DFT results

Crystal; Space group; System; measured; Method; Remark; Calculated band gap Eg [eV]
cubic BiPtDy; No. 216; +0.5% biaxial strain in the (001) plane; -; r2SCAN; -; 0.00
Pb4S2SeTe; R3m; -3% biaxial strain in the (0001) plane; -; BLYP; -; 0.21
SnGeO4; Pmn21; +2% uniaxial strain along [100], other dimensions held; -; PBE0@PBE; -; 3.20
trigonal GeSi5C5Sn; No. 143; -; -; HSE06@PBE; -; 2.60
cubic SnCoFeMn; No. 216; on the lattice of MnFeCoGa; -; PBE; -; 0.00
orthorhombic HfAl2MgO6; No. 44; -; -; PBE; -; 3.93
monoclinic TiSi2O6; No. 5; -; -; HSEsol; -; 6.07
monoclinic GeSi2N4; No. 6; +2% uniaxial strain along [010], other dimensions held; -; HSE06+D3(BJ); -; 5.10
orthorhombic ZrPbO3; No. 38; -; -; PBEsol; -; 2.60
monoclinic Al5GaSb6; No. 6; +3.38% shear strain between [010] and [100]; -; PBEsol; -; 0.69
hexagonal GaInS2; No. 187; -; -; PBE0; -; 2.65
orthorhombic CoRuMoNb; No. 47; -1% biaxial strain in the (100) plane; -; r2SCAN; -; 0.00
cubic ScAs; No. 225; on the lattice of ScP; unstrained ScAs (Fm-3m): band gap 0 eV (metallic, no gap); LAK; -; 0.00
trigonal ZrSSe; No. 156; -; ZrSSe (P-3m1): band gap 1.46 eV (single crystal, n-type, approximate); HSE06@PBE; -; 0.96
MoS2; -; sheet; -; HSE06@PBE; -; 2.39
orthorhombic GaB5N4P2; No. 38; at 1.5 GPa; -; LDA; doubtful: the gap is so narrow that the bands may be crossed or inverted; 0.07
V2WS6; -; nanosheet, on the lattice of WMo2S6; -; LDA; -; 0.00
hexagonal Pt4SiGe; No. 187; on the lattice of Ni4SiGe; -; PBEsol; -; 0.00
monoclinic AlGaLi2O4; No. 12; -3% biaxial strain in the (010) plane; -; HSE06@PBE; -; 6.96
tetragonal Ga3AsSb2; No. 119; +1.2% uniaxial strain along [001]; -; PBEsol0; -; 1.26
monoclinic Ga2In3As2Sb3; No. 8; -; -; PBE; -; 0.00
orthorhombic Ti2NBr; No. 25; +1.5% biaxial strain in the (001) plane, other dimensions held; -; rev-vdW-DF2; -; 0.00
BaAl2HfO6; P4/mmm; -; -; HSE06; -; 3.45
KH2PO3Te; Cm; -; -; HSE06@PBE; -; 4.08